Simulation summary

| Formula | Symmetry | System | experiment | Theory | Remark | Result |
|---|---|---|---|---|---|---|
| TiGe3C4 | R3m | - | - | r2SCAN | - | volumetric mass density 5.307 g/cm3; mean nearest-neighbour distance 1.987 Å; unit-cell edge length a 3.254 Å; c-axis length 32.12 Å; mean bond length between the Ge site and its 4 nearest neighbours 1.988 Å |
| orthorhombic AuAg | Pmmn | - | - | HSE06 | doubtful | mean Fermi speed 13.62 10⁵ m/s |
| Sc2SeS | R3m | - | - | PBEsol | - | DOS within ~0.2 eV of EF 0.490 states/eV per atom; mean Fermi speed 2.978 10⁵ m/s; Voigt–Reuss–Hill shear modulus 56.15 GPa; Hill-averaged Young's modulus 141.5 GPa; single-crystal elastic constant C11 161.1 GPa; single-crystal elastic constant C12 49.97 GPa |
| tetragonal K2MnI5Br | I4mm | at the lattice parameters of Rb2MnI5Br | - | PBEsol+DMFT | - | long-time d-shell moment in the paramagnet (maximum over sites) 3.742 μ_B; maximum short-time (τ = 0) d-shell moment 3.912 μ_B |
| NiAs-type PtSn | P63/mmc | - | - | PET-OMat-S (machine-learned potential) | without LO-TO splitting | highest optical phonon frequency at Γ 180 1/cm |
| low cristobalite (SiO2) | - | - | SiO2 (quartz, P3121): band gap = 9.0 eV (approximate) | r2SCANh | - | calculated energy band gap 7.13 eV |
| rhombohedral LiH | R3m | - | LiH (Fm-3m): volume = 8.16 Å³/atom (diffraction) | TPSS | - | cell volume per atom 8.0 Å3/atom |
| Sc5RuAl4 | P4/mmm | - | - | HSEsol | - | DOS within ~0.2 eV of EF 0.299 states/eV per atom |